Computed values

compound	symmetry	theory	result	measured
rhombohedral Bi2TeS2	R-3m, #166	DFT-HSE06	calculated smallest valence-to-conduction band separation at the same k-point 1.41 eV	-
monoclinic NaSb	P2_1/c, #14	r2SCAN+rVV10	volume per atom 29 A^3/atom	volume 29.80 Å³/atom (diffraction)